Calculated properties

Q: What does PBEsol give for trigonal Ga2NP [P3m1, No. 156] ((10-10) in-plane biaxial strain of +2.4%, no out-of-plane cell relaxation)?
A: The average nearest-neighbor distance is 2.087 Å, the minimum first-shell coordination distance d_min of Ga is 1.982 Å and the first-shell Ga bond distance (max.) is 2.417 Å.

Q: What does LDA+U give for cubic NbHfF6 [Fm-3m, No. 225] (remark: doubtful: a missing or small moment may come from starting with too little spin, or none)?
A: The calculated band gap is 0.00 eV.

Q: What does PBEsol give for cubic Mo [Im-3m, No. 229] (-1.5% strain applied along the [001] axis)?
A: The calculated band gap is 0.00 eV.
When unstrained Mo (Im-3m) is measured, the band gap is 0 eV (a metal, no gap).

Task: estimate the TASK result for Zr2CS MAX phase.
Answer: average DOS within approximately ±0.2 eV of the Fermi level 0.202 states/eV per atom

Task: estimate the HSE06 result for hexagonal Al5Rh [P-62m, No. 189].
Answer: E_f -0.37 eV atom⁻¹

Task: estimate the LDA result for tetragonal Al2InLaN4 [I-4, No. 82].
Answer: hole conductivity effective mass (directional harmonic mean) 1.093 m0

Task: estimate the r2SCAN result for orthorhombic CaSrBa2S4 [Cmmm, No. 65] (remark: without LO-TO splitting).
Answer: highest-frequency Γ mode without LO–TO splitting 267 cm-1

Q: What does PBEsol give for Mg2Cd3ZnTe6 [P-4m2] (remark: doubtful)?
A: The average high-frequency dielectric constant is 7.596, the lattice thermal conductivity (κ_xx + κ_yy + κ_zz)/3 at 300 K is 4.249 W m⁻¹ K⁻¹, the phonon thermal conductivity perpendicular to the c-axis at 300 K is 4.614 W m⁻¹ K⁻¹, the κ_ph ∥ c at 300 K is 3.520 W m⁻¹ K⁻¹, the isotropic average of the lattice thermal conductivity tensor at 300 K in the absence of isotopic disorder is 4.322 W m⁻¹ K⁻¹ and the long-wavelength index of refraction (isotropic average) is 2.756.

Task: estimate the PBEsol result for MgAl2O4 spinel [Fd-3m] (-1% uniaxial strain along [110]) (remark: without LO-TO splitting).
Answer: highest-frequency Γ mode without LO–TO splitting 746 cm-1
Experiment gives unstrained MgAl2O4 (cubic spinel, Fd-3m) a highest zone-centre phonon of 768 cm⁻¹ (single crystal, confocal Raman).

Task: estimate the r²SCAN+rVV10 result for rhombohedral Al4Pt3Co [R3, No. 146] (at 3 GPa).
Answer: calculated band gap 0.00 eV

Q: What does HSE06 give for Ruddlesden-Popper TiSr2O4 [I4/mmm, No. 139] (+1.2% [110]/[001] shear strain)?
A: The calculated band gap is 3.50 eV.
Experimentally, unstrained TiSr2O4 (K2MgF4-type layered perovskite, I4/mmm) has a band gap of 3.46 eV (powder, diffuse reflectance spectroscopy).

Task: estimate the LDA result for γ''-NbNi3 [I4/mmm] (+1% uniaxial strain along [110]).
Answer: volume 11.7 Å3/atom
In experiments on unstrained NbNi3 (I4/mmm), the volume is 12.14 Å³/atom (diffraction).